1. Ba2CuGe2O7 (P-421m): MS-B86bl largest atomic spin magnetic moment 0.686 μB
2. GaPd2Sc2(100) surface (Immm), 6.4-Å-thick slab: r²SCAN mean NN distance 2.606 Å, vertical distance between the film's topmost and bottommost nuclei 4.270 Å, shortest nearest-neighbor distance 2.535 Å
3. Se18S8I (C2), intermediate pair configuration: HSE06+D3(BJ) calculated maximum bandgap in the neighbourhood of the Fermi energy 0.670 eV, calculated energy separation between the highest filled and lowest empty states 0.586 eV
4. Sn2AuRu3Er2 (P-4m2): GGA-PBEsol magnetization M 0.7 μB/atom
5. Zn3CdMg3O7 (Cm), neutral Mg vacancy (VMg) (site 1 of 3), simulation box of 28 atoms: r²SCAN largest atomic spin magnetic moment 0.460 μB
6. Ga2In3AsSb4 (C2), Si substitutional on Ga (SiGa) (site 2 of 2), substitution level 1/6: DFT-LDA calculated energy separation between the highest filled and lowest empty states 0.000 eV
7. In2Cu4TiMg (P4/mmm), neutral In vacancy (VIn) (site 1 of 2), 32-site supercell, all Δμ = 0 relative to the elemental phases: GGA-PBEsol ΔE_f 1.7 eV
8. Ru2MgGe2 (I4/mmm), Pb substitutional on Mg (PbMg), substitution level 1/5: r2SCAN+rVV10 DOS within ~0.4 eV of E_F 0.368 states/eV per atom
9. Sr2Pd4InAs3 (C222), Pt substituting for Pd (site 1 of 3), 1 in 12: r²SCAN DOS within ~0.4 eV of E_F 0.509 states/eV per atom
10. Mo2TaSeS5 (Cm): r2SCAN+D3(BJ) mass density 6.052 g/cm^3, mean NN distance 2.424 Å, lattice constant a 16.93 Å, lattice parameter b 3.257 Å, length of lattice vector c 6.373 Å, conventional unit cell angle β 107.0 degrees
11. CrZrB (P4/nmm), neutral Cr vacancy (VCr), simulation box of 24 atoms: GGA-PBEsol DOS within ~0.4 eV of E_F 0.829 states/eV per atom
12. H2PbAlO2F3 (P-1), N substitutional on O (NO) (3-fold site), substitution level 1/8: r2SCAN+rVV10 (remark: doubtful) calculated maximum bandgap in the neighbourhood of the Fermi energy 2.901 eV
13. scandium(III) sulfide(100) surface (Fddd), 3.7-Å-thick slab: r2SCAN+rVV10 calculated VBM–CBM gap 2.0 eV; vs lab value: Sc2S3 (Fddd): optical gap = 2.53 eV (at an unstated temperature, by diffuse reflectance, on a powder)
14. lead metastannate(110) surface (C2/m), 12.7-Å-thick slab: vdW-DF2 E_vac − E_CBM 3.9 eV
15. tavorite-type NiLiSO4F, neutral O vacancy (VO) (site 1 of 4), simulation box of 32 atoms: PBEsol+U net spin magnetic moment per cell 0.000 μB, largest atomic spin magnetic moment 1.790 μB
16. CZTS (I-42m), Ti substitutional on Sn (TiSn), substitution level 1/5: GGA-PBEsol energy of substitution -2.2 eV
17. IrPdZnSn (I-4m2), neutral Ir vacancy, 32-atom cell: GGA-PBEsol DOS within ~0.4 eV of E_F 0.388 states/eV per atom
18. BiMgRb (P4/nmm): GGA-PBEsol m_h* (harmonic average over directions) 0.397 m0
19. TlHBr2, (100)-oriented slab, approximately 7 Å thick, indexed in the unit cell of the ordered structure: GGA-PBEsol E_vac − E_CBM 3.3 eV
20. ZnHf2(100) surface (I4/mmm), 11.2-Å-thick slab: HSE calculated VBM–CBM gap 0.0 eV
21. SnGa2MgAs4 (I-42m): GGA-PBEsol formation energy from the elements -0.3 eV/atom
22. Al3ZnBa(100) surface (I-4m2), 11.2-Å-thick slab: GGA-PBEsol vacuum work function 3.5 eV
23. Al3MnZr3Si2 (P-62m): N12 (remark: doubtful: it includes the strain energy of another functional's geometry) formation energy from the elements -0.8 eV/atom
24. MgRh3B (Pm-3m): r²SCAN DOS within ~0.4 eV of E_F 0.744 states/eV per atom